DFT-LDA run on wurtzite ZnO with 50% Mg on the cation sublattice, (0001) layer biaxially strained by 0%, one Zn24Mg24O48 quasirandom cell, no configurational averaging (remark: not checked against measurements) finished: unit-cell parameter a = 3.215 Å, unit-cell edge c = 5.092 Å
DFT-LDA run on Pca2₁ ZrO2 with Mg on 3.12% and Mo on 3.12% of the cation sites, zero external stress, random alloy modelled by one Zr30MgMoO64 SQS (remark: not checked against measurements) finished: unit-cell parameter a = 5.206 Å, cell parameter b = 5.006 Å, unit-cell edge c = 5.025 Å
r²SCAN run on Ba3Al5 (P63/mmc, No. 194) finished: a-axis lattice constant = 6.038 Å, unit-cell edge length c = 14.862 Å
r2SCAN+rVV10 run on layered hexagonal (held flat) AlN with Zn on 4.17% of the cation sites and Ta on 2.08% of the cation sites, stress-free, one quasi-random Al45Zn2TaN48 cell (remark: not checked against measurements) finished: unit-cell parameter a = 3.301 Å, unit-cell edge c = 4.173 Å
r²SCAN run on wurtzite AlN co-doped with Ca (8.33% of cation sites) and Si (8.33% of cation sites), zero external stress, random alloy modelled by one Al40Ca4Si4N48 SQS (remark: not checked against measurements) finished: unit-cell parameter a = 3.145 Å, unit-cell edge c = 5.042 Å
GGA-PBEsol run on Al0.67Sc0.33N:Be (layered hexagonal, planarity enforced, Be = 12.5% of cations, compensating V_N = 4.17% of N sites), zero external stress, random alloy modelled by one Al26Sc16Be6N46 SQS (remark: not checked against measurements) finished: unit-cell parameter a = 3.411 Å, unit-cell edge c = 4.279 Å
r²SCAN run on ZnO in the NaCl (B1) structure containing 16.7% beryllium on the metal sites, zero external stress, random alloy modelled by one Zn40Be8O48 SQS (remark: not checked against measurements) finished: unit-cell parameter a = 4.254 Å
r²SCAN run on wurtzite AlN co-doped with Zn (6.25% of cation sites) and Mo (2.08% of cation sites), zero external stress, random alloy modelled by one Al44Zn3MoN48 SQS (remark: not checked against measurements) finished: unit-cell parameter a = 3.126 Å, unit-cell edge c = 4.999 Å
GGA-PBEsol run on rock salt GaN with Ca on 16.7% of the cation sites and Ta on 8.33% of the cation sites, stress-free, one quasi-random Ga36Ca8Ta4N48 cell (remark: not checked against measurements) finished: unit-cell parameter a = 4.436 Å
r²SCAN run on wurtzite AlN with Zn on 16.7% of the cation sites and Zr on 16.7% of the cation sites, (0001) film at +2% biaxial strain, one quasi-random Al32Zn8Zr8N48 cell (remark: not checked against measurements) finished: unit-cell parameter a = 3.290 Å, unit-cell edge c = 4.976 Å
HSE run on Hf0.5Zr0.5O2:Y (Pca2₁, 6.25% cation-site substitution, 1.56% of O sites vacant for charge balance), zero external stress, random alloy modelled by one Hf15Zr15Y2O63 SQS (remark: not checked against measurements) finished: unit-cell parameter a = 5.268 Å, cell parameter b = 5.061 Å, unit-cell edge c = 5.100 Å
r2SCAN+rVV10 run on wurtzite Al0.67Sc0.33N with 8.33% La on the cation sublattice, (0001) layer biaxially strained by +3%, one Al28Sc16La4N48 quasirandom cell, no configurational averaging (remark: not checked against measurements) finished: unit-cell parameter a = 3.429 Å, unit-cell edge c = 4.906 Å
DFT-LDA run on Hf0.5Zr0.5O2:(Y,F) in the polar Pca2₁ phase, 6.25% cation-site Y and 3.12% anion-site F, zero external stress, random alloy modelled by one Hf15Zr15Y2O62F2 SQS (remark: not checked against measurements) finished: unit-cell parameter a = 5.213 Å, cell parameter b = 5.014 Å, unit-cell edge c = 5.039 Å
DFT-LDA run on anatase TiO2 with 5 Hf for Ti in 8 formula units, one quasi-random cell, stress-free, space group P2, the ideal anatase cell's axes a ≤ b (remark: not checked against measurements) finished: cell parameter a = 3.872 Å, unit-cell edge length b = 3.872 Å, cell parameter along the c axis = 10.148 Å, V/f.u. = 38.03 Å³, maximum deviation of the cell angles from 90° = 0.2 °
r²SCAN run on YB2C2 (P4/mbm, No. 127) finished: a-axis lattice constant = 5.335 Å, unit-cell edge length c = 3.581 Å [lab value: a = 5.351, c = 3.561 Å (powder X-ray diffraction)]
GGA-PBEsol run on w-AlN with 6.25% Hf and 2.08% compensating vacancies on the cation sublattice, (0001) layer biaxially strained by +1%, one Al44Hf3N48 quasirandom cell, no configurational averaging (remark: not checked against measurements) finished: unit-cell parameter a = 3.179 Å, unit-cell edge c = 4.963 Å